Crystal  Symmetry  Case  lab value  Functional  Remark  Calculated bandgap [eV]
Al2BP3  P3m1  at a pressure of 4.5 GPa  -  HSE06  -  1.67
TaCoIr2  I-4m2  -  -  HSE06  -  0.00
Nb3Mo3RuCu  Pmm2  -  -  HSEsol  -  0.00
Li2PtGa  F-43m  -  -  PBEsol  -  0.00
RuRhP  F-43m  -  -  SCAN  -  0.00
MoTa2W3  P4/mmm  -  -  HSE06  -  0.00
Mg4TaNbN6  Cm  at a pressure of 7.5 GPa  -  r2SCAN  -  2.10
gamma′-TiCo3  -  -2.4% equibiaxial strain in (111)  -  r²SCAN+rVV10  doubtful  0.00
ZrIrZnIn  F-43m  -  -  HSE06  doubtful  0.22
InTe  C2/m  -  InTe (tetragonal TlSe-type, I4/mcm): band gap 0.4 eV (77 K, scanning tunnelling spectroscopy)  optB86b-vdW  -  0.66
CsYIn2I5Br  P1  -  -  mTASK  -  3.47
Ga2Al3PSb4  R3m  applied [0001]–[11-20] shear of +1.5%  -  r2SCAN  -  0.40
InAl3As4  P3m1  -  -  AM05  -  1.00
Ga2AlP3  I-4m2  +1.5% equibiaxial strain in (001)  -  HSE06  -  2.13
BaPbLu4O8  Amm2  -  -  LDA (VWN)  -  2.56
zinc-blende beryllium sulfide  -  +1.5% equibiaxial strain in (110)  unstrained BeS (F-43m): band gap 5.5 eV  DSH  -  4.57
BaSr5SPo3Te2  Cm  -  -  r2SCAN  -  1.90
MoRu2Ni2  I4mm  applied [001]–[110] shear of +3%  -  HSE06  -  0.00
Sr2SeTe  P4/nmm  -  -  HSE06  -  2.53
Si3C  P-3m1  -  -  HSE12s  -  0.00
CuZn2Ge  P63/mmc  -  -  r2SCAN  -  0.00
FeIn2  Fmmm  -  -  LDA  not the ground state  0.00
Y4AgCd  P4/mmm  -  -  PBEsol  -  0.00
Y2AgGa  P4/mmm  -  -  HSE06  -  0.00
ScSb3Se4TeS  Pm  -  -  r²SCAN+D3(BJ)-ATM  -  0.54
AlIn3Si2S2  C2  -  -  GW (G0W0@PBE)  -  1.47
CaSnN2  I-42d  -  CaSnN2 (R-3m): band gap 2.3 eV (UV-vis diffuse reflectance)  PBEsol+D3(BJ)  -  1.32
Rh2CdCu3  Cmmm  lattice parameters set to Rh2CdZn3 values  -  PBEsol  -  0.00
copper  -  -1% axial strain in the [001] direction  unstrained Cu (Fm-3m): band gap 0 eV (a metal, no gap)  HSE06  -  0.00
Na2LiAc3Sb3H3  R32  -  -  HSE06  -  1.29
GaPSiTe  P3m1  -  -  LDA (VWN)  doubtful: the gap is so narrow that the bands may be crossed or inverted  0.08
SrCaS6  P-4  -  -  r2SCAN  -  1.87